Q: What does HSE give for rhombohedral MgMnO3 (No. 161)?
A: The calculated lowest direct bandgap is 2.55 eV, the ρ is 4.53 g/cc and the decomposition energy (negative if stable) is 73 meV per atom.

Task: estimate the r2SCANh result for tetragonal NaSr4SnSe4 (No. 82).
Answer: calculated lowest direct bandgap 1.91 eV, calculated band gap with SOC 1.89 eV, ρ 4.35 g/cc and decomposition energy (negative if stable) 49 meV per atom

As measured, ZnSe (zincblende, F-43m) has a band gap of 2.7 eV (298 K).
Task: estimate the HSE result for orthorhombic ZnSe (No. 58).
Answer: calculated lowest direct bandgap 2.52 eV

Q: What does HSE give for anti-Ruddlesden-Popper Sr4Sb2O?
A: The calculated lowest direct bandgap is 1.71 eV.

Task: estimate the HSE result for orthorhombic GaVI2Br (No. 63).
Answer: calculated lowest direct bandgap 3.20 eV

Task: estimate the HSE result for Ca2HoTaO6 (P21/c) (remark: 4f levels left out).
Answer: calculated lowest direct bandgap 5.75 eV

Task: estimate the r²SCAN result for orthorhombic LaAg2GaS4 (No. 23).
Answer: calculated lowest direct bandgap 0.86 eV

When GaAs (F-43m) is measured, the band gap is 1.43 eV (sphalerite, at Γ) and the band gap is 1.42 eV (zincblende, 300 K, spectroscopic ellipsometry).
Task: estimate the HSE result for GaAs.
Answer: calculated lowest direct bandgap 1.36 eV and calculated band gap with SOC 1.24 eV